Simulation summary

crystal & symmetry & theory & calculated energy band gap [eV] & experimental value \\
\hline
Th3P4-type As$_{4}$Th$_{3}$ & - & HSE06 & 0.61 & band gap 0.43 eV (experimental value quoted from the Gmelin handbook) \\
C$_{2}$HfN$_{4}$ & #15 & HSE06 & 3.44 & - \\
Mn$_{3}$O$_{6}$Sc & #206 & HSE06 & 3.09 & - \\
N$_{2}$SnZr & #166 & HSE06 & 0.34 & - \\
Al$_{5}$InSb$_{6}$ & #8 & HSE06 & 0.97 & - \\
K2CdGeSe2S2 & Fmm2 & r2SCANh & 3.13 & - \\
BiNbO$_{4}$ & #15 & HSE06 & 3.77 & BiNbO4 (Pnna): optical gap 3.08 eV (at an unstated temperature, by diffuse reflectance, on a polycrystal) \\
LiAgIn2Te4 & I-42m & HSE06 & 1.22 & - \\
Ge$_{6}$K$_{7}$NaSn$_{2}$ & #205 & HSE06 & 1.85 & - \\
HgPtTe2Cl2 & P3121 & HSE06 & 0.95 & - \\
CdMgTe$_{4}$Zn$_{2}$ & #6 & DD-r2SCANH with spin-orbit coupling & 2.10 & - \\
Fe$_{3}$GdO$_{6}$ & #62 & HSE06 & 2.74 & - \\
GaO$_{6}$Rh$_{3}$ & #7 & HSE06 & 2.78 & - \\
Cu$_{4}$Mg$_{3}$MoO$_{8}$ & #166 & r2SCAN+U & 0.71 & - \\
B$_{2}$CaGe$_{2}$O$_{12}$Zr$_{2}$ & #148 & HSE06 & 6.15 & - \\
CuK$_{3}$Mg$_{2}$O$_{8}$Si$_{2}$ & #29 & HSE06 & 3.73 & - \\
CuAsSe2 & Pnma & HSE06 with spin-orbit coupling & 0.88 & - \\
Zn6Pd3O6(BO3)2 & Cmmm & HSE06 & 2.30 & - \\
N-phase NaNbO$_{3}$ & - & DD-RSH-CAM with spin-orbit coupling & 5.34 & NaNbO3 (Pbcm): band gap 3.26 eV \\
Ti8N7 & P4/mmm & r²SCAN & 0.00 & - \\
Sc3TaC2N2 & R-3m & r²SCAN & 0.00 & - \\
Cu$_{3}$GeO$_{4}$ & #12 & HSE06 & 2.17 & - \\
Cd$_{2}$LiTe$_{4}$Y & #156 & DD-r2SCANH with spin-orbit coupling & 1.31 & - \\
O$_{6}$Sb$_{2}$W & #31 & HSE06 & 2.97 & O6Sb2W (P-1): band gap 2.38 eV (nanostructure, UV-vis absorption edge of a suspension) \\